Q: What does PBEsol give for HgMg2S3 (P3m1, trigonal) (remark: doubtful)?
A: The mean electronic relative permittivity is 5.704, the mean linear thermal expansion coefficient at 300 K is 2.648 10⁻⁶/K and the long-wavelength refractive index (mean over directions) is 2.388.

Q: What does LDA give for AgAl (P-3m1, trigonal) (remark: doubtful)?
A: The mean Fermi velocity is 6.851 10⁵ m/s.

Q: What does PBEsol+D3(BJ) give for wurtzite SiC (+3% biaxial strain in the (0001) plane)?
A: The energy relative to the unstrained cell is 33.38 meV/atom and the mean in-plane stress, positive in tension is 16.34 GPa.

Q: What does PET-OMAD-S (machine-learned potential) give for RbLuTe2 (R-3m)?
A: The lowest optical phonon at the zone centre (negative if imaginary) is 63.73 cm⁻¹, the mean lattice thermal conductivity at 300 K is 1.561 W/(m K), the lattice thermal conductivity across the c axis at 300 K is 1.583 W/(m K), the lattice thermal conductivity along the c axis at 300 K is 1.518 W/(m K) and the mean lattice thermal conductivity at 300 K with a single isotope of each element is 1.572 W/(m K).

As measured, unstrained ZnS (P63mc) has a volume of 19.81 Å³/atom (diffraction).
Q: What does Stillinger-Weber (force field) give for 2H-ZnS (+1.5% biaxial strain in the (0001) plane)?
A: The volume is 20.0 Å³ per atom.

In experiments on SrS (Fm-3m), a = 6.02 Å (298 K) and the density is 3.7 g/cm³ (NaCl type).
Task: estimate the PBEsol result for rock-salt SrS (Fm-3m, cubic).
Answer: lattice constant a 5.968 Å, density 3.740 g/cm³, mean distance to the nearest neighbour 2.984 Å, shortest distance from Sr to its first shell of neighbours 2.984 Å and longest distance from Sr to its first shell of neighbours 2.984 Å

Task: estimate the WC result for Ag (Fm-3m, cubic) (+1.5% biaxial strain in the (001) plane, other dimensions held).
Answer: resistivity times mean free path, ρλ (along c) 8.509 10⁻¹⁶ Ω m²

When GaN (P63mc) is measured, the thermal conductivity is 2 W/(cm K) (single crystal, 1e+18 carriers per cm³, in the basal plane, 298 K, n-type, laser flash). When unstrained GaN (P63mc) is measured, the thermal conductivity is 220 W/(m K) and the thermal conductivity is 200 W/(m K) (along c).
Q: What does PBEsol give for wurtzite GaN (-3% uniaxial strain along [0001])?
A: The lowest optical phonon at the zone centre (negative if imaginary) is 139.2 cm⁻¹, the mean lattice thermal conductivity at 300 K is 239.1 W/(m K), the lattice thermal conductivity across the c axis at 300 K is 238.8 W/(m K), the lattice thermal conductivity along the c axis at 300 K is 239.7 W/(m K) and the mean lattice thermal conductivity at 300 K with a single isotope of each element is 319.8 W/(m K).

Q: What does PBEsol give for VWN (P4/nmm, tetragonal) (remark: without LO-TO splitting)?
A: The highest zone-center phonon frequency is 570 cm⁻¹.

Q: What does PBEsol give for ordered Hg0.5Zn0.5S (P3m1, trigonal)?
A: The mean electron effective mass is 0.06 electron masses.

Task: estimate the MS2 result for CaCdC2O6 (R-3, rhombohedral).
Answer: calculated band gap 4.04 eV

Q: What does PBEsol give for Ga2Ge (I4/mcm, tetragonal)?
A: The resistivity times mean free path, ρλ (along c) is 6.623 10⁻¹⁶ Ω m².